r2SCAN run on ordered LuP₀.₇₅Sb₀.₂₅ (Cmmm, #65) finished: lowest zone-centre optic mode frequency (negative when imaginary) = 72.80 cm⁻¹
PET-OMat-S (machine-learned potential) run on ordered Ga₀.₇₅Al₀.₂₅P₀.₂₅Sb₀.₇₅ (Cm, #8), +2% biaxial strain in the (010) plane finished: volume = 28 Å³ per atom
N12 run on ScGa2AlN4 (Pmm2), +3% uniaxial strain along [100] finished: computed band gap = 2.6 eV
r2SCAN+rVV10 run on Ba2LaRuO6 (R-3) (remark: not the ground state) finished: largest single-site spin moment (m_max) = 2.088 μ_B [measured: Ba2LaRuO6 (P-1): ordered moment = 1.96 μB (powder, for Ru, neutron diffraction)]